{"formula": "SnO", "case": "atomically thin sheet, uniaxially strained in-plane by +2.25%, normal to a shortest lattice vector, remaining dimensions unchanged", "xc": "PBE", "calculated band gap [eV]": 2.85}
{"formula": "In2GaAl2N5", "sg": "Cm", "xc": "HSE06@PBE", "calculated band gap [eV]": 2.15}
{"formula": "NbWS4", "sg": "P-3m1", "xc": "PBEsol", "calculated band gap [eV]": 0.00}
{"formula": "BaPbZr2O6", "sg": "Pmm2", "case": "at 2.5 GPa", "xc": "HSE06@PBE", "calculated band gap [eV]": 4.88}
{"formula": "InGaO3", "sg": "R3c", "case": "+0.8% biaxial strain in the (11-20) plane", "xc": "HSE06@PBE", "calculated band gap [eV]": 3.22, "expt.": "unstrained InGaO3 (β-Ga2O3 type, C2/m): band gap 3.3 eV (approximate)"}
{"formula": "rhombohedral Al3Ga2PSb4", "sg": "R3m", "xc": "revTPSS", "calculated band gap [eV]": 0.19}
{"formula": "orthorhombic ordered W0.75Mo0.25S2", "sg": "Imm2", "case": "-1% [100] uniaxial strain", "xc": "vdW-DF-cx", "calculated band gap [eV]": 0.83, "expt.": "W0.75Mo0.25S2 (alloy, P63/mmc): optical gap 1.9 eV (1 layer, reflectance contrast at room temperature)"}
{"formula": "monoclinic ordered In0.75Ga0.25N", "sg": "Pm", "case": "shear strain of +2.4% between the [010] and [100] directions", "xc": "PBEsol0", "calculated band gap [eV]": 1.68}